First-principles data

When CaPrSiBr (space group R3m) is calculated with r²SCAN+rVV10 (remark: 4f levels left out), the calculated band gap Eg is 0.7 eV.
We ran r²SCAN on FeNiB2 (space group Pmn21) and found that its calculated band gap Eg is 0.0 eV.
When Ga2GeSe (space group P-3m1) is calculated with HSE06, the calculated band gap Eg is 0.0 eV.
We ran evGW0 on defect chalcopyrite HgIn2Te4 (space group I-4) and found that its calculated band gap Eg is 1.5 eV. As measured, it has a band gap of 0.86 eV.
We ran HSE06 on BaSr7Si4O16 (space group P1) and found that its calculated band gap Eg is 6.4 eV.
We ran r²SCANh on NaMg6GaS8 (space group Fm-3m) and found that its calculated band gap Eg is 2.7 eV.
When bismuth(III) sulfide (Bi2S3) (space group R-3m) is calculated with DD-r²SCANH with spin-orbit coupling, the calculated band gap Eg is 0.8 eV. In the lab, Bi2S3 (phase not stated) shows a band gap of 1.3 eV (direct, approximate).
We ran HSE06 on K4(O2)F2 (space group Cmmm) and found that its calculated band gap Eg is 2.0 eV.
We ran HSE06 on Ga2GeS (space group I-42d) and found that its calculated band gap Eg is 1.5 eV.
When LiSrYH4F2 (space group I4mm) is calculated with HSE06, the calculated band gap Eg is 2.1 eV.
We ran r²SCANh on ordered CuSn0.5Si0.5S2 (space group P3121) and found that its calculated band gap Eg is 2.1 eV.
We ran HSEsol on Hf3Ni3Sb4 (space group I-43d) and found that its calculated band gap Eg is 0.8 eV.
When CIPS (CuInP2S6) (space group Cc) is calculated with HSE06, the calculated band gap Eg is 2.7 eV.
We ran HSE06 with spin-orbit coupling on Hg3Se2S (space group C2) and found that its calculated band gap Eg is 1.6 eV.
When TlBa2BiTi4O12 (space group Amm2) is calculated with HSE06, the calculated band gap Eg is 2.8 eV.
We ran optB86b-vdW on zinc-blende CuCl (space group F-43m) and found that its calculated band gap Eg is 0.6 eV. As measured, CuCl (F-43m) has a band gap of 3.43 eV (zincblende, 4.2 K, direct).
When NaYCu2O4 (space group I4/mmm) is calculated with r²SCAN+U, the calculated band gap Eg is 0.9 eV.
When NaGeB3 (space group Pnnm) is calculated with DD-r²SCANH with spin-orbit coupling, the calculated band gap Eg is 3.3 eV.
When RbInBr2 (space group Pnma) (start: r²SCAN) is calculated with GW (G0W0@r²SCAN), the calculated band gap Eg is 2.0 eV.
We ran HSE06 on ZrF4·3H2O (space group P-1) and found that its calculated band gap Eg is 7.6 eV.
We ran PBEsol on NdCrB4 (space group Pbam) (remark: 4f levels left out) and found that its calculated band gap Eg is 0.0 eV.
We ran r²SCAN on CuZn2GaTe4 (space group I-42m) and found that its calculated band gap Eg is 1.1 eV.
When KInSb4 (space group Fdd2) is calculated with HSE06, the calculated band gap Eg is 0.5 eV.
When LiMnF3 (space group Pc) is calculated with r²SCAN+U, the calculated band gap Eg is 4.2 eV.